First-principles data

| compound | symmetry | system | method | result | experimental value |
|---|---|---|---|---|---|
| sodium scandium iodide NaScI4 | - | two-dimensional crystal | RPBE | valence band maximum below the vacuum level 6.2 eV | - |
| ScInS3 | Cm | - | r²SCAN+rVV10 | computed band gap 1.5 eV | - |
| Mg6SeTe5 | P-3m1 | - | PBEsol | harmonic average of the effective mass of holes over crystal directions 0.345 m0 | - |
| Mo2S3Se | Pmm2 | - | HSE06@PBE | computed band gap 1.2 eV | Mo2S3Se (alloy, P63/mmc): optical gap = 1.79 eV (1 layer, photoluminescence) |